{"compound": "Zr2TeSe", "space_group": "Pmc21", "system": "1 + 1 superlattice", "method": "DFT-HSE06", "remark": "doubtful: it includes the strain energy of another functional's geometry", "formation energy [eV/atom]": -1.2}
{"compound": "ordered MgAgAs0.5P0.5", "space_group": "P4mm", "system": "(1,1) superlattice", "method": "AM05", "remark": "doubtful: it includes the strain energy of another functional's geometry", "formation energy [eV/atom]": -0.3}
{"compound": "ordered Ga0.5Al0.5Se0.5S0.5", "system": "free-standing 2D crystal, bilayer, one layer rotated by 180°, Se directly above Se", "method": "DFT (LDA)", "remark": "doubtful", "conduction band minimum below the vacuum level [eV]": 3.7}
{"compound": "Sn2Ge2SPoTe2", "space_group": "Fmm2", "system": "(1,1) superlattice", "method": "PET-MAD-S 1.6 (machine-learned potential)", "formation energy [eV/atom]": -0.1}
{"compound": "ordered Cd0.5Hg0.5Se", "space_group": "R-3m", "method": "PET-OMAD-S (machine-learned potential)", "formation energy [eV/atom]": -0.3}
{"compound": "W3Sn", "space_group": "Pm-3n", "method": "DFT-HSE06", "density of states N(E) averaged over approximately E_F ± 0.4 eV [states/eV per atom]": 0.404}
{"compound": "FrKAgAuTe2", "space_group": "P3m1", "system": "(1,1) superlattice", "method": "DFT-r2SCAN", "density [g/cm³]": 6.501, "average distance from each atom to its closest neighbor [angstrom]": 3.114, "a-axis lattice constant [angstrom]": 4.775, "unit cell dimension c [angstrom]": 10.63, "avg. distance from Ag to its 3 NNs [angstrom]": 2.757, "avg. distance from Au to its 3 NNs [angstrom]": 2.757}
{"compound": "CsSbTe2", "space_group": "R3m", "method": "DFT-PBEsol", "formation energy [eV/atom]": -0.5}
{"compound": "TaTiIr2Rh2Zn2", "space_group": "P-4m2", "system": "(1,1) superlattice", "method": "DFT (LDA)", "remark": "doubtful: the average over energy may be far from the value at the Fermi level itself, and can even change the other way", "density of states N(E) averaged over approximately E_F ± 0.4 eV [states/eV per atom]": 0.317}
{"compound": "delafossite silver aluminium oxide", "space_group": "R-3m", "method": "DFT-r2SCAN", "V/N [Å^3/atom]": 11, "experiment": "AgAlO2 (P63/mmc): volume = 11.09 Å³/atom (diffraction)"}
{"compound": "ordered GeSe0.5Te0.5", "space_group": "Pm", "method": "DFT-PBEsol", "R(589 nm) [%]": 48.93, "optical constant n at 589 nm": 4.839, "imaginary part of the refractive index at 589 nm": 1.952, "optical constant n at 193 nm": 0.992, "imaginary part of the refractive index at 193 nm": 2.009}
{"compound": "B2 HfRu", "space_group": "Pm-3m", "method": "DFT-PBEsol", "formation energy [eV/atom]": -0.8, "experiment": "formation enthalpy = -183.6 kJ/mol (calorimetry)"}